Formula & Space group & Case & Method & Remark & Result & measured \\
\hline
Ir6SiGe & I-42m & +1.5% uniaxial strain along [001] & HSE06 & - & density of states N(E) averaged over approximately E$_F$ ± 0.2 eV 0.433 states/eV per atom; elastic strain energy 4.010 meV per atom; tension-positive uniaxial stress 6.143 GPa & - \\
VRh3 & Pm-3m & - & vdW-DF-C09 & - & atomic volume 13.4 Å3/atom & volume = 13.55 Å³/atom (diffraction) \\
TiNbCN & P$\bar{3}$m1 & - & r2SCAN & doubtful & phonon-induced electrical resistivity parallel to the basal plane at room temperature 62.26 micro-ohm cm; phonon contribution to the c-axis resistivity at room temperature 96.93 micro-ohm cm; EPC constant λ 0.341; electron mean free path λ (300 K) 5.491 nm & - \\
Rb4H2O2BrCl & Pm & - & EV93 & - & calculated minimum direct energy gap 4.144 eV & - \\
double perovskite Ba$_2$MgMoO$_6$ & - & - & r2SCAN & - & calculated E$_{gap}$ 2.50 eV & band gap = 2.7 eV (powder, diffuse reflectance) \\
SrCuO$_2$ & P4/mmm & on the lattice of CaCuO2 & r2SCAN & - & density of states N(E) averaged over approximately E$_F$ ± 0.2 eV 0.169 states/eV per atom; Fermi velocity averaged over the Fermi surface 6.941 10⁵ m/s; highest spin magnetic moment among all atomic sites 0.000 μB & - \\
CuAgHgSnS4 & I-4 & +2.25% biaxial strain in the (001) plane & BEEF-vdW & - & atomic volume 24.6 Å3/atom & - \\
Sr$_3$Fe$_2$PbO$_9$ & P$\bar{3}$m1 & - & PBEsol & doubtful: it relaxed to a cell whose proportions differ from the given one's by over 8% & density of states N(E) averaged over approximately E$_F$ ± 0.4 eV 0.276 states/eV per atom; spin polarization near the Fermi level -53.44 %; Hill shear modulus 55.80 GPa; Young's modulus (Voigt–Reuss–Hill average) 135.1 GPa; elastic stiffness coefficient c$_{11}$ 208.7 GPa; elastic stiffness coefficient c$_{12}$ 68.69 GPa & - \\
Be$_6$S$_5$O & P31m & - & r²SCAN+D3(BJ) & - & lowest zone-centre optic mode frequency (negative when imaginary) 182.3 1/cm; ε$_∞$ (isotropic average) 4.900; direction-averaged n(0) 2.214; birefringence Δn (n$_e$ − n$_o$) 0.019 & - \\
CsZnSb & P-6m2 & - & HSE06 & - & conduction-band effective mass 0.09 m_0 & - \\
MgSnBr$_6$ & R$\bar{3}$ & +3% biaxial strain in the (0001) plane, other dimensions held & evGW@r²SCAN & - & calculated E$_{gap}$ 3.48 eV & - \\
HfSnS$_4$ & I$\bar{4}$ & - & PBEsol on HSE06 bands + SOC & - & orientation-averaged electron mobility at room temperature 45.43 cm²/Vs; ab-plane electron mobility μ$_e$ at room temperature 42.26 cm²/Vs; μ$_e$,∥c (300 K) 51.78 cm²/Vs & - \\